chalcopyrite ZnSiAs2 (I-42d): calculated and measured properties

Hole mobility at 300 K
- calculated, PBEsol on HSE06 bands + SOC: 662.3 cm²/(V s)
- expt.: 50 cm²/(V s) (chalcopyrite, 4e+14 carriers per cm³, 298 K, p-type, undoped)
- expt.: 170 cm²/(V s) (295 K)